Q: What does r2SCAN give for GaPtMg2 in #225?
A: The magnetic moment is 0.00 μB per atom.

Q: What does r2SCAN+rVV10 give for HgAsO3 in #162?
A: The electron effective mass is 0.22 electron masses.

Task: estimate the r2SCAN result for AlSr2SbO6 in #164.
Answer: density 5.73 g/cm³, energy above competing phases 36 meV/atom and cohesive energy 5.43 eV/atom

Task: estimate the r2SCAN+rVV10 with independent particles and HSE06's gap, at long wavelengths result for LiBeCl3 in C2/m (gap: HSE06, wavelength: 589, thickness: 500).
Answer: long-wave refractive index by independent particles 1.70 and long-wave birefringence by independent particles 0.024

Q: What does r2SCAN give for Ti3Ca2O8 in #10?
A: The computed band gap is 3.04 eV.

Task: estimate the HSE06 result for CdSrCs2Br6 in #87.
Answer: computed least direct gap 4.57 eV

Q: What does r2SCAN give for BiRhLa in #216?
A: The formation energy is -0.82 eV per atom.

Task: estimate the HSE06 result for Au3Na7O2 in #139.
Answer: computed least direct gap 1.90 eV

Q: What does a switching path (energies and Berry phases in r2SCAN+D4) give for TaO3H in #46?
A: The ideal switching field is 10.6 MV/cm.

Q: What does r2SCAN give for SbI3 (antimony triiodide) in #12?
A: The formation energy is -0.37 eV per atom.
Measurements on SbI3 (R-3) find a formation enthalpy of -96 kJ/mol (298 K).

Task: estimate the r2SCAN+rVV10 result for AlBeBaI7 in #1.
Answer: volume 41.7 Å³ per atom

Q: What does r2SCAN give for Bi2Mn2Ba in #139?
A: The density is 7.36 g/cm³, the energy above competing phases is -20 meV/atom and the cohesive energy is 3.16 eV/atom.

Q: What does r2SCAN+rVV10 give for tetragonal AuCsCl3 perovskite in #139?
A: The computed band gap is 0.56 eV.

Q: What does r2SCAN give for IrRaB in #64?
A: The magnetic moment is 0.00 μB per atom.

Q: What does r2SCAN+rVV10 give for Sn5C6Te3 in #156?
A: The formation energy is 0.00 eV per atom.

Task: estimate the r2SCAN result for PbO (lead monoxide) in #129.
Answer: electronic permittivity by r2SCAN 5.56

Task: estimate the r2SCAN result for β2-ThNa2F6.
Answer: electronic permittivity 2.31

Task: estimate the r2SCAN result for the (101) surface of PrCu2Si2 in I4/mmm.
Answer: work function 2.63 eV

Q: What does r2SCAN+rVV10 give for WK2S4 in #62?
A: The formation energy is -1.14 eV per atom.

Q: What does HSE06 give for Li2TeCl6 in #162?
A: The computed least direct gap is 3.49 eV.

Task: estimate the r2SCAN+rVV10 result for Li3Be2I7 in C2.
Answer: density 4.05 g/cm³, energy above competing phases 45 meV/atom and cohesive energy 2.86 eV/atom

Q: What does r2SCAN, averaged at 300 K give for CuCrSe2 (copper chromium diselenide) in #160?
A: The mean hole mass is 0.87 mₑ.

Q: What does HSE06 give for Rb2C2O4 in Pbam?
A: The volume is 16.5 Å³ per atom.
When it is measured, the volume is 16.09 Å³/atom (diffraction).

Q: What does r2SCAN+rVV10 give for TeO3 (tellurium trioxide) in #167?
A: The magnetic moment is 0.00 μB per atom.

Q: What does r2SCAN give for PtO2 (platinum(IV) oxide) in #12 (temperature: 300)?
A: The share of the heat-carrying phonons' scattering that is by four-phonon collisions at 300 K by the Boltzmann equation in r2SCAN is 3 % and the free path beyond which half of the heat is carried at 300 K by the Boltzmann equation in r2SCAN is 185.2 nm.

Task: estimate the r2SCAN+rVV10 result for TlC2O2 in #12.
Answer: lowest optical vibration at Γ 14 cm⁻¹ and highest vibration at Γ, with the longitudinal shift 1792 cm⁻¹

Q: What does a learned potential, Reuss's bound at 300 K, on a structure that the potential relaxed and DFT didn't give for Cu3Ge4As7 in #5?
A: The Reuss bulk modulus at 300 K by a learned potential is 75.5 GPa.

Task: estimate the r2SCAN result for YB3O6 (yttrium metaborate) in #72.
Answer: magnetic moment 0.00 μB per atom

Q: What does r2SCAN+rVV10 give for TiLi2S3 in #15?
A: The density is 2.70 g/cm³, the energy above competing phases is -40 meV/atom and the cohesive energy is 4.46 eV/atom.

Q: What does r2SCAN give for LiAlO2 in I41/amd?
A: The density is 3.53 g/cm³, the energy above competing phases is 31 meV/atom and the cohesive energy is 5.65 eV/atom.
Measurements on LiAlO2 (I41/amd) find a density of 3.51 g/cm³ (δ).

Q: What does r2SCAN give for Al5Sb2As3 in #119?
A: The volume is 25.4 Å³ per atom.

Q: What does PBEsol, at 300 K with vibrations give for Cu2P in #225?
A: The volume at 300 K with vibrations by PBEsol is 13.41 Å³ per atom.